Calculated properties

At the PBE level, Mn3Pt (Pm-3m) (remark: not the ground state) shows a volume of 12.1 Å³ per atom. As measured, it has a volume of 14.08 Å³/atom (diffraction).

According to rigid-ion Morse (force field), LiCu3Al4O8 (C2) (-1% equibiaxial strain in (010)) has a volume of 9.6 Å³ per atom.

At the rev-vdW-DF2 level, Sc2Ge2Te5 (P3m1) (P3m1 order with 14% unlike pairs) shows a volume of 28.2 Å³ per atom.

According to rigid-ion Morse (force field), Sc2O3 (Pna21) has a volume of 12.6 Å³ per atom. As measured, Sc2O3 (Ia-3) has a volume of 11.80 Å³/atom (diffraction).

According to PBEsol, Ta3Nb3Sn2 (Pmm2) (+1% uniaxial deformation along [100]) has a volume of 18.3 Å³ per atom.

At the PBE level, α-MnTe (P63/mmc) (spins alternating (10-10) planes) shows a volume of 23.8 Å³ per atom. Experimentally, MnTe (P63/mmc) has a volume of 24.89 Å³/atom (diffraction).

At the Tersoff (force field) level, GeSi3 (P3m1) (-3% equibiaxial strain in (0001)) shows a volume of 19.7 Å³ per atom.

According to PBE+D3(BJ), 3R-MoSSe has a volume of 18.3 Å³ per atom.

At the PBE level, w-BN shows a volume of 6.0 Å³ per atom. In the lab, BN (F-43m) shows a volume of 5.91 Å³/atom (diffraction).

At the PET-OMat-S (machine-learned potential) level, SiGe (C2/c) shows a volume of 21.9 Å³ per atom.

At the PBEsol level, fcc Rh shows a volume of 13.5 Å³ per atom. When it is measured, the volume is 13.75 Å³/atom (diffraction).

At the LDA level, PdNi2Si3 (P4mm) (-1% uniaxial deformation along [100]) shows a volume of 12.1 Å³ per atom.